WC predicts that tetragonal HfMoPdZr [P4mm] has a calculated band gap of 0.00 eV.

M06-SX predicts that trigonal BGaP2 [P3m1] has a calculated band gap of 1.08 eV.

HSE03+SOC predicts that monoclinic SSc4Se3Te2 [C2] (+2% biaxial strain parallel to (010)) has a calculated band gap of 1.29 eV.

HSE06+D3(BJ) predicts that trigonal AsClS [P3m1] has a calculated band gap of 2.01 eV.

GLLB-SC gives CdAs2 [I4122] (at 1.5 GPa) a calculated band gap of 0.57 eV. In the lab, CdAs2 (I4122) at ambient pressure shows a band gap of 1.0 eV (298 K).

r2SCAN predicts that rhombohedral Al3AsInSb3 [R3m] (constrained to the GaAl3AsSb3 lattice) has a calculated band gap of 0.25 eV.

PBEsol predicts that Al2O3 [Cmc21] (+3% biaxial strain in the (001) plane, other dimensions held) has a calculated band gap of 3.83 eV. In experiments on unstrained Al2O3 (α, R-3c), the band gap is 8.7 eV (single crystal).

HSE06 predicts that CdAlSbSe [R3m] (-3% biaxial strain in the (0001) plane, other dimensions held) has a calculated band gap of 1.28 eV.

RS-DDH predicts that rhombohedral CaCd2Te5Zn2 [R3m] has a calculated band gap of 1.61 eV.

HSE06 gives orthorhombic Al2Cd2O5 [Ima2] (constrained to the Ca2Al2O5 lattice) a calculated band gap of 2.36 eV.

PBEsol gives monoclinic molybdenum diphosphide [C2/m] (-1.5% biaxial strain parallel to (001)) a calculated band gap of 0.00 eV. Experiment gives unstrained MoP2 (orthorhombic Cmc21) a band gap of 0 eV (metallic, no gap).

HSE06 gives Ba2LuO3Cl [P4/nmm] a calculated band gap of 4.86 eV.

HSE06 predicts that Mg2HgZn2Se5 [I-4m2] (at 1 GPa) has a calculated band gap of 1.96 eV.

HSE06 gives monoclinic OSe5Zn6 [Pm] a calculated band gap of 1.17 eV.

r2SCAN+rVV10 predicts that monoclinic Br3Cl2In3Tl2 [Cm] has a calculated band gap of 1.55 eV.

r2SCAN+SOC gives monoclinic AuPdZn [Cm] (-2.25% biaxial strain parallel to (001)) a calculated band gap of 0.00 eV.